Calculated properties

Cr5Ge3 (space group I4/mcm, No. 140) / HSE06+D3 / atomic volume 14.8 Å^3/atom
antifluorite sodium sulfide / DFT (PBEsol) / elastic stiffness c33 55.4 GPa / elastic stiffness c44 17.7 GPa / elastic stiffness c66 17.7 GPa [lab value: C44 21.3 GPa (antifluorite)]
Ba5In4Te4S7 (space group Imm2), on the r2SCAN+rVV10 structure / LC-ωPBE / calculated minimum direct band gap 6.60 eV [lab value: band gap 2.13 eV (optical absorption edge)]
VCo3 (space group P63/mmc, No. 194) / B3LYP / magnetic moment 0.90 μB per atom
3C-silicon carbide / rVV10 / transverse optical phonon frequency at the Γ point 764 cm⁻¹ [lab value: zone-centre TO phonon 793 cm⁻¹ (3C (zincblende), inelastic X-ray scattering)]
zircon lutetium orthovanadate, based on the r2SCAN crystal structure / HSE06 hybrid DFT / calculated energy band gap 4.47 eV [lab value: band gap 3.79 eV (normal-incidence reflectance maximum)]
Ba3ThSe7 (space group Imm2), on the r2SCAN+rVV10 structure / DD-r²SCANH with spin-orbit coupling / calculated energy band gap 2.09 eV
DyNiSb (space group F-43m, No. 216) / PBE0 / lattice parameter along the a axis 6.303 Å [lab value: a = 6.308 Å (diffraction)]
Ba4Ru3O10 (space group Cmce) / r²SCAN0 / calculated energy band gap 2.70 eV
chalcopyrite zinc germanium arsenide / r²SCANh / elastic stiffness c33 113 GPa / elastic stiffness c44 58.9 GPa / elastic stiffness c66 57.6 GPa
beta-FeSe (space group P4/nmm) / B3LYP / calculated energy band gap 2.04 eV
nickelphosphide (trinickel phosphide) / r²SCAN+rVV10 / formation energy per atom -0.45 eV atom⁻¹ [lab value: formation enthalpy -50.2 kcal/mol (298 K)]
K2Mo2O7 (space group P-1) / HSEsol / formation energy per atom -2.10 eV atom⁻¹
La2S3 (space group Pnma) / B3LYP / atomic volume 26.2 Å^3/atom [lab value: volume 25.78 Å³/atom (diffraction)]
hexagonal dinickel phosphide / B3LYP / Ni spin moment 0.00 Bohr magnetons
Ba2YInTe5 (space group Cmc21, No. 36) / r²SCAN0 / formation energy per atom -1.71 eV atom⁻¹
GdIn3 (space group Pm-3m, No. 221) / vdW-DF2 / formation energy per atom -0.31 eV atom⁻¹
hexagonal Laves phase YOs2 / optB86b-vdW / formation energy per atom -0.32 eV atom⁻¹ [lab value: formation enthalpy -74.4 kJ/mol, or -0.257 eV/atom (powder, direct synthesis calorimetry at 1473 K)]
alpha-ThSi2-type lanthanum disilicide (space group I41/amd, No. 141) / DFT (PBEsol) / formation energy per atom -0.73 eV atom⁻¹ [lab value: formation enthalpy -44.4 kcal/mol (298 K)]
cubic tin telluride / OFR2 / formation energy per atom -0.28 eV atom⁻¹ [lab value: formation enthalpy -61.9 kJ/mol (298.15 K)]
BiMg2VO6 (space group Pnma) / r²SCAN0 (remark: of the electrons alone, at long wavelengths) / optical index n 1.86 / linear birefringence 0.128
DyCuGe (space group P63mc, No. 186) / PBE0 / atomic volume 18.8 Å^3/atom
CeSi (cerium monosilicide) (space group Pnma, No. 62) / HSE06 hybrid DFT / lattice parameter along the a axis 8.305 Å / unit-cell edge length b 3.982 Å / unit cell dimension c 5.967 Å [lab value: a = 8.3, b = 3.955, c = 5.952 Å (diffraction, on the paper's own axes)]
hexagonal tungsten carbide / revTPSS / lattice parameter along the a axis 2.899 Å / unit cell dimension c 2.836 Å [lab value: a = 2.9, c = 2.828 Å (WC type)]
ZrSiO4 (zirconium silicate) (space group I41/amd, No. 141) / revTPSS / G_iso 100 GPa / Young's modulus of a randomly oriented polycrystal 260 GPa / Poisson's ratio of a randomly oriented polycrystal 0.299 / elastic stiffness c11 395 GPa / elastic stiffness c12 65.8 GPa / elastic stiffness c13 147 GPa [lab value: shear modulus 109 GPa (zircon, single crystal, 298 K, isotropic average, nonmetamict), Young's modulus 226 GPa (zircon, ceramic, sintered product), Poisson's ratio 0.25 (zircon, 298 K), C11 431.4 GPa (zircon, 293 K, resonant ultrasound spectroscopy), C12 75.3 GPa (zircon, 293 K, resonant ultrasound spectroscopy), C13 154.2 GPa (zircon, single crystal, set ii of three)]
In4Te3 (tetraindium tritelluride) (space group Pnnm, No. 58) / DFT-LDA / lattice parameter along the a axis 12.545 Å / unit-cell edge length b 15.157 Å / unit cell dimension c 4.428 Å [lab value: a = 12.749 Å (single crystal, single-crystal X-ray diffraction, on the paper's own axes)]
palmierite-type barium orthovanadate / revTPSS / atomic volume 15.8 Å^3/atom [lab value: volume 15.70 Å³/atom (diffraction)]
CsTa3O6(SeO3)2 (space group P-3m1, No. 164) / r²SCAN+D3 / lattice parameter along the a axis 5.542 Å / unit cell dimension c 10.470 Å [lab value: a = 5.515, c = 10.571 Å (293 K, diffraction)]
Heusler Ni2TiIn / BEEF-vdW / lattice parameter along the a axis 6.155 Å [lab value: a = 6.098 Å (X-ray diffraction)]
L21 Ni2NbAl / optB86b-vdW / lattice parameter along the a axis 5.959 Å [lab value: a = 5.97 Å]
TiBr2 (titanium dibromide) (space group P-3m1, No. 164) / r²SCANh / calculated minimum direct band gap 2.33 eV
Er3Al5O12 garnet / r²SCANh / Debye temp. 646 K [lab value: Debye temperature 630 K]